Calculated properties

* LiC in Immm, -0.75% (100) biaxial strain: DFT (PBEsol) calculated smallest direct gap 3.432 eV
* LiNbO2 in P63/mmc, +2% biaxial strain in the (11-20) plane, other dimensions held: r2SCAN meta-GGA calculated smallest direct gap 1.694 eV
* Ga2SeS, free-standing 2D crystal: HSE06@PBE calculated smallest direct gap 3.299 eV
* SnSi3 in P3m1, +0.8% (0001) biaxial strain: HSE06 hybrid DFT calculated smallest direct gap 0.474 eV
* BaSnTi2O6 in P4/mmm: PBEsol+U calculated smallest direct gap 1.809 eV
* Cu2InAlO4 in P-3m1, uniaxially strained by +2.4% along [1-100]: r2SCAN meta-GGA calculated smallest direct gap 1.815 eV
* CsSnClI2 in Pmmm, uniaxially strained by -1% along [010]: revPBE calculated smallest direct gap 1.919 eV
* CuSbCl4 in P2/m: vdW-DF2 calculated smallest direct gap 0.697 eV
* rhombohedral BiAlO3, +5.4% shear, axes [0001] and [1-100]: r2SCAN meta-GGA calculated smallest direct gap 3.311 eV
* cubic HfO2 in Fm-3m: DFT (PBE) calculated smallest direct gap 4.072 eV [measured: HfO2 (phase not stated): smallest direct gap = 5.9 eV]
* h-BN in P63/mmc, -3% biaxial strain in the (0001) plane: DFT-LDA calculated smallest direct gap 3.670 eV [measured: BN (hexagonal (layered), P63/mmc): smallest direct gap = 6.42 eV (film, 300 K, photocurrent excitation spectroscopy)]
* Sc2O3 in R3m: DFT (PBEsol) calculated smallest direct gap 3.561 eV [measured: Sc2O3 (bixbyite, Ia-3): band gap = 6.3 eV]
* CaSnCl4 in P4/nmm, pressure: 1 GPa: HSE06@PBE calculated smallest direct gap 4.188 eV
* In2GaAlAs4 in Pm, -1.5% (100) biaxial strain: HSE06 hybrid DFT calculated smallest direct gap 0.713 eV
* WCrO6 in P4cc, pressure: 2.5 GPa: DFT (PBEsol) (remark: doubtful: the gap is so narrow that the bands may be crossed or inverted) calculated smallest direct gap 0.020 eV
* cubic perovskite SrTiO3, pressure: 20 GPa: HSE06 hybrid DFT calculated smallest direct gap 3.888 eV [measured: SrTiO3 (cubic perovskite, Pm-3m) at ambient pressure: smallest direct gap = 3.75 eV (Γ-Γ)]
* SnSiO4 in P2: DFT (PBE) calculated smallest direct gap 2.659 eV
* ZrTiS6, free-standing 2D crystal, biaxial in-plane strain ε = +4.5%: LAK calculated smallest direct gap 1.261 eV
* Pb2AsNbO6 in Pmm2: HSE06 hybrid DFT calculated smallest direct gap 1.485 eV
* Ba2ZrTiO6 in Fm-3m, pressure: 5 GPa: HSE06 hybrid DFT calculated smallest direct gap 3.897 eV
* HfSnO4 in Cmmm: DFT (PBE) calculated smallest direct gap 2.272 eV
* RbKCa2F6 in Fm-3m, uniaxially strained by +3% along [001]: DFT (PBEsol) calculated smallest direct gap 6.192 eV
* ilmenite NaBiO3 in R-3: HSE06@PBE calculated smallest direct gap 2.826 eV
* Cu2InGaO4 in P-3m1: GW (G₀W₀@PBEsol) calculated smallest direct gap 2.293 eV
* Cu3PSe4 in Pmn21, -0.5% (100) biaxial strain: DFT (PBEsol) (remark: doubtful: the gap is so narrow that the bands may be crossed or inverted) calculated smallest direct gap 0.024 eV [measured: Cu3PSe4 (Pmn21): optical gap = 1.4 eV (at room temperature, by diffuse reflectance, on a powder)]
* CdPSe3, sheet, +2% biaxial strain in its plane: HSE06@PBE calculated smallest direct gap 2.459 eV
* La2TaNbO8 in P2: PBE0 calculated smallest direct gap 6.040 eV
* WMo3Te8 in Pmm2, +2% uniaxial strain along [100]: HSE06@PBE calculated smallest direct gap 1.339 eV
* In2AlP3 in P3m1: HSE06@PBE calculated smallest direct gap 1.948 eV
* Ge5HfN8 in Pm: DFT (PBE) calculated smallest direct gap 1.575 eV
* corundum-type In2O3: GLLB-SC calculated smallest direct gap 2.770 eV [measured: In2O3 (bixbyite, Ia-3): optical gap = 3.71 eV]
* ScGaAl2N4 in Pm, +3% biaxial strain in the (010) plane: DFT (PBEsol) calculated smallest direct gap 2.916 eV